* ZrTiN2 [#8]: r²SCAN volume per atom 10.9 Å^3/atom
* SrTiO3 [#99]: GGA-PBE computed direct band gap 2.434 eV [lab value: SrTiO3 (Pm-3m): smallest direct gap = 3.85 eV (spectroscopic ellipsometry at room temperature)]
* KCoMnAs2 [#119]: GGA-PBE (remark: doubtful) D(E) averaged from about 0.2 eV below to about 0.2 eV above E_F 0.372 states/eV per atom, degree of spin polarisation around E_F -27.49 %, maximum local spin moment 2.212 μB
* CuGaBTe4 [I-4], -2% uniaxial strain along [001]: GGA-PBE average strain perpendicular to the loading direction 0.504 %
* SnCd5O6 [P31m]: PBEsol+D3(BJ) D(E) averaged from about 0.4 eV below to about 0.4 eV above E_F 0.109 states/eV per atom
* ZrP [#225], under an applied pressure of 7.5 GPa: GGA-PBEsol D(E) averaged from about 0.2 eV below to about 0.2 eV above E_F 0.426 states/eV per atom, Fermi velocity averaged over the Fermi surface 8.264 10⁵ m/s
* Sn3GeSi8 [#8]: PET-OMAD-S (machine-learned potential) K_0 69 GPa
* ZrTa5C6 [#10], under biaxial strain of -2% in the (001) plane: PET-OMAD-S (machine-learned potential) elastic strain energy 12.71 meV per atom, ⟨σ_∥⟩ (tension positive) -9.311 GPa
* KLaO2 [#166], under biaxial strain of +3.6% in the (10-10) plane: GGA-PBEsol conduction-band effective mass 0.82 m0
* Ba2YNbO6 [#123]: GGA-PBE computed VBM–CBM gap 0.25 eV [lab value: Ba2YNbO6 (Fm-3m): band gap = 3.8 eV (powder, diffuse reflectance)]
* CdZnSeTe [#25], (001) in-plane biaxial strain of +2%, no out-of-plane cell relaxation: LDA elastic strain energy 7.344 meV per atom, ⟨σ_∥⟩ (tension positive) 2.239 GPa
* SnS2 [I4/m], +0.75% uniaxial strain along [001]: LDA volume per atom 26.5 Å^3/atom